First-principles data

rock-salt AgBr, at 6 GPa
functional: GW (G₀W₀@PBE)
computed Eg (direct): 4.087 eV
observed: AgBr (phase not stated) at ambient pressure: smallest direct gap = 4.44 eV (4.2 K, exciton peak plus binding energy, optical absorption)

SrAg2Ge2 (I4/mmm)
functional: DFT (PBEsol)
V/N: 20.8 Å3/atom
observed: volume = 21.49 Å³/atom (diffraction)

Ca₂Hg₃Si (R3̄m)
functional: DFT (r2SCAN)
computed band gap Eg: 0.00 eV

In₄TeSe₂S (P3m1), P3m1 order with 12% unlike pairs
functional: r2SCAN+D3(BJ)-ATM
me*: 0.11 m₀

LiSiH₃O₃ (Pna2₁)
functional: PBEsol0
computed Eg (direct): 7.205 eV

BaCd2P2 (P-3m1), +1% biaxial strain in the (11-20) plane, other dimensions held
functional: PBE0
computed Eg (direct): 1.803 eV
observed: unstrained BaCd2P2 (P-3m1): band gap = 1.46 eV (powder, photoluminescence)

TiHfCO (R3m)
functional: SevenNet-l3i5 (machine-learned potential)
lowest zone-centre optic mode frequency (negative when imaginary): 158.2 cm^-1

W3Mo3PtAg (Pmmm)
functional: PET-MAD-S 1.6 (machine-learned potential)
V/N: 15.6 Å3/atom

PbCaHf₂O₆ (P4/mmm), at 3 GPa
functional: LAK
V/N: 13.8 Å3/atom

InPS₄ (I4̄), +1.5% biaxial strain in the (100) plane
functional: MACE-MPA-0 (machine-learned potential)
strain energy: 1.343 meV atom⁻¹
⟨σ∥⟩ (tension positive): 0.548 GPa

AlCu2InO4 (P-3m1)
functional: DFT (PBE)
remark: doubtful
directionally averaged hole effective mass (harmonic mean): 3.428 m₀

Sc₃Ni₄Si₄ (Immm)
functional: DFT (PBE)
V/N: 14.3 Å3/atom

Al₄P₃As (R3m)
functional: BLYP
polycrystalline transverse sound velocity: 4.306 km s⁻¹
Debye temperature ΘD from the average sound velocity: 502.0 K

Cd₄SSe₂Te (P3m1)
functional: PET-OMat-S (machine-learned potential)
remark: without LO-TO splitting
highest optical phonon frequency at Γ: 252 cm^-1

W₃MoS₈ (Pmm2), -3.6% biaxial strain in the (010) plane
functional: GFN1-xTB (tight binding)
computed Eg (direct): 1.587 eV
observed: Mo0.25W0.75S2 (alloy, P63/mmc): band gap = 2.27 eV (1 layer, 300 K, scanning tunnelling spectroscopy)

cubic RbPbBr₃ (Pm3̄m)
functional: GW (G₀W₀@PBE)
computed band gap Eg: 2.65 eV

L11 CoPt (R-3m), spins alternating (10-11) planes
functional: DFT (PBE)
DOS within ~0.4 eV of EF: 1.618 states/eV per atom
largest atomic spin magnetic moment: 1.589 Bohr magnetons
observed: CoPt (CuAuI type, P4/mmm): ordered moment = 1.6 μB (for Co, atomically ordered)

Sr₂ZrSnO₆ (P4/mmm)
functional: DFT (LDA)
remark: doubtful
directionally averaged hole effective mass (harmonic mean): 1.129 m₀

beta-Sn₃N₄
functional: DFT (PBE)
V/N: 17.2 Å3/atom

InGa2As2Sb (P3m1)
functional: MACE-MPA-0 (machine-learned potential)
ΔEf: -0.18 eV per atom

Cd3ZnTe2Se2 (Pm), -2.25% biaxial strain in the (001) plane
functional: PBE+D4
me*: 0.06 m₀

rutile (TiO₂), -1% uniaxial strain along [100]
functional: DFT (PBEsol)
remark: without LO-TO splitting
highest optical phonon frequency at Γ: 797 cm^-1
observed: unstrained TiO2 (rutile, P42/mnm): highest zone-centre phonon = 826 cm⁻¹ (Raman)

TaIrTe4, sheet, +1% biaxial strain in its plane
functional: DFT (r2SCAN)
strain energy: 2.297 meV atom⁻¹
average in-plane stress (tensile positive): 0.938 N/m

In₂Ga₂Se₃Te (Cm)
functional: PBE+D3(BJ)
me*: 0.07 m₀